Simulation summary

compound	symmetry	system	functional	remark	result	expt.
Cs2Tl2NiPdSe4	Pmm2	1 + 1 superlattice	r2SCAN-L	doubtful	mh* (harmonic average over directions) 1.074 m_0	-
Mg2Cd2CoCu3	P4/mmm	2 + 2 superlattice	LDA	doubtful	G_VRH 34.84 GPa; Hill-averaged Young's modulus 94.27 GPa; elastic tensor component C11 192.7 GPa; elastic tensor component C12 26.62 GPa; elastic tensor component C13 99.01 GPa; elastic tensor component C33 128.0 GPa	-
GdH₃	P6₃/mmc	-	LDA+U+SOC	-	magnetization M 1.74 μ_B/atom	-
Pd₂AlCu	Pmma	4/4 SL	r2SCAN	-	volume per atom 13.7 Å^3/atom	-
MnP-type RhSi	-	-	RPA@r2SCAN	-	enthalpy of formation -0.77 eV/atom	RhSi (P213): formation enthalpy = -122.17 kJ/mol
Mg₂YSiGe	Cmme	2/2 SL	PBEsol	-	enthalpy of formation -0.44 eV/atom	-
CuAlTe₂	I4̄2d	-	HSEsol	-	theoretical electronic band gap 2.13 eV	band gap = 2.06 eV
ordered RhAl₀.₅Ga₀.₅	Fm3̄m	1/1 SL	r2SCAN	-	volume per atom 13.4 Å^3/atom	-